At the r2SCAN meta-GGA level, a neutral v_Ga center (site 2 of 3) in AlGa5Ru6 in No. 47 (24-atom cell, μi = μi(pure element)) shows a formation energy of 3.4 eV.

At the DFT (PBEsol) level, the (001) facet of rocksalt scandium nitride in No. 225 (slab thickness = 4.5 Å) shows a surface energy of 1.3 J/m².

At the DFT (PBE) level, ordered Hf0.5Ti0.5H2 in No. 166 shows a lattice constant a of 3.299 Å and a lattice constant c of 15.40 Å.

At the TPSS level, Ta2Nb4AsP5 in Imm2 (remark: doubtful: it includes the strain energy of another functional's geometry) shows a formation energy of -0.9 eV per atom.

According to DFT (PBE), Hf4CN3 in No. 221 has a density of 13.31 g/cm³, a mean distance to the nearest neighbour of 2.288 Å, a lattice constant a of 4.576 Å, a mean distance from N to its 6 nearest neighbours of 2.288 Å and a mean distance from C to its 6 nearest neighbours of 2.288 Å.

According to PBE0@PBE, the (001) facet of hafnium oxysulfide in No. 198 (slab thickness = 11.3 Å) has an ionization potential of 6.2 eV.

According to DFT (PBEsol), a Si_Al center in Al2Li3 in No. 166 (sublattice concentration 1/14) has a density of states within about 0.4 eV of the Fermi level of 0.177 states/eV per atom.

According to PET-OMat-S (machine-learned potential), Ga3Ni2 in No. 164 has a formation energy of -0.4 eV per atom.

At the DFT-LDA level, the (10-10) facet of hexagonal cadmium selenide (slab thickness = 3.8 Å) shows an ionization potential of 5.8 eV. When CdSe (wurtzite, P63mc) is measured, the ionisation energy is 6.62 eV (photothreshold).

At the SCAN level, a neutral v_Hf center in C15 Fe2Hf (24-site supercell, μ_Fe at the Fe-rich limit) (remark: doubtful: it includes the strain energy of another functional's geometry) shows a formation energy of 3.1 eV.

According to PBE+D3(BJ), W2MoSe3Te3 in No. 8 has a hole mass (harmonic mean over directions) of 1.183 m_e and an energy of mixing from MoSeTe and WSeTe in the R3m structure of -1.754 meV/atom.

At the r2SCAN+D4 level, a P_O center in magnesium oxide (sublattice concentration 1/16) shows a calculated widest gap near the Fermi level of 3.809 eV and a calculated gap between filled and empty levels of 0.000 eV. As measured, undoped MgO (rock salt, Fm-3m) has a band gap of 7.7 eV.

According to DFT (PBEsol), the (11-20) facet of AlGaNAs in No. 156 (slab thickness = 7.0 Å) has a mean distance to the nearest neighbour of 2.011 Å, a distance between the film's outermost nuclei of 6.680 Å and a shortest distance between two atoms of 1.833 Å.

At the PBE+D3(BJ) level, a 2D sheet of BiSbS3 in No. 160 (N = 3 layers) (remark: doubtful) shows an ionization potential of 5.7 eV.

At the DFT (PBE) level, the (11-20) facet of In4AuCo in No. 166 (slab thickness = 6.8 Å) shows a calculated band gap of 0.0 eV.

At the DFT (PBE) level, the (10-11) facet of Ag2Au in No. 164 (slab thickness = 9.6 Å) shows a density of states within about 0.2 eV of the Fermi level of 0.303 states/eV per atom.

According to revPBE+D3, Mg3Sn in Cmmm (remark: doubtful: it includes the strain energy of another functional's geometry) has a formation energy of -0.1 eV per atom.

At the DFT-LDA level, the (100) facet of ordered PdGe0.5Si0.5 in No. 31 (slab thickness = 5.2 Å) shows a density of states within about 0.2 eV of the Fermi level of 0.375 states/eV per atom.

At the DFT (PBE) level, the (010) facet of ordered CdSe0.2Te0.8 in No. 160 (slab thickness = 6.9 Å) shows an electron affinity of 3.9 eV.

According to PET-OMat-S (machine-learned potential), SrAuSi3 in I4mm has a volume of 20 Å³ per atom.

At the DFT (PBEsol) level, Rb2H4ZnCdO2I6 in No. 1 shows a density of 4.086 g/cm³, a mean distance to the nearest neighbour of 2.045 Å, a lattice constant a of 7.419 Å, a lattice constant b of 7.469 Å, a lattice constant c of 8.420 Å and a mean distance from Cd to its 4 nearest neighbours of 2.789 Å.

At the DFT (PBE) level, a neutral Li_i center in wurtzite zinc sulfide in No. 186 (36-site supercell, μ_Zn at the Zn-rich limit) (remark: doubtful: it includes the strain energy of another functional's geometry) shows a formation energy of 1.4 eV.

According to DFT-LDA, a neutral Ga interstitial in InGaAl4N6 in Cm (24-atom cell) has a net spin moment of the cell of 0.996 μB and a largest spin moment on one atom of 0.321 μB.

At the PBE+U level, Zn4TeSSe2 in Cm shows a hole mass (harmonic mean over directions) of 0.294 m_e.

At the DFT (PBEsol) level, a Sb_Ge center (site 5 of 6) in ordered Sn0.4Ge0.6 in No. 8 (16.7% Sb doping) shows a lattice constant a of 14.38 Å, a lattice constant b of 4.363 Å, a lattice constant c of 10.63 Å, a mean distance from the doped site to its 4 nearest neighbours of 2.858 Å and a change in volume per atom of 6.166 %.

According to LDA (VWN), a (001)-cut slab of AlCuCo2 (approximately 8 Å thick, indexed in the unit cell of the ordered structure) has a calculated band gap of 0.0 eV.

According to DFT-LDA, the (110) facet of α-tungsten monoboride in No. 141 (slab thickness = 5.5 Å) has a work function of 5.1 eV.

At the r2SCAN meta-GGA level, a (101) film of Th2Cu (about 9 Å thick, with Au for the outermost Cu) shows a work function of 3.3 eV.

At the DFT (PBE) level, InAg in No. 156 shows a density of states within about 0.2 eV of the Fermi level of 0.340 states/eV per atom and a mean Fermi velocity of 10.21 10⁵ m/s.

According to PBEsol+D3(BJ), the (110) facet of chalcopyrite copper gallium telluride (slab thickness = 8.5 Å) has an ionization potential of 4.8 eV.

At the DFT (PBEsol) level, the (100) facet of AlIn2Cu3O6 in No. 12 (slab thickness = 15.2 Å) shows an ionization potential of 5.0 eV.

According to MACE-MPA-0 (machine-learned potential), MoSi2-type Ni2Ta has a volume of 13 Å³ per atom. In experiments on it, the volume is 13.11 Å³/atom (diffraction).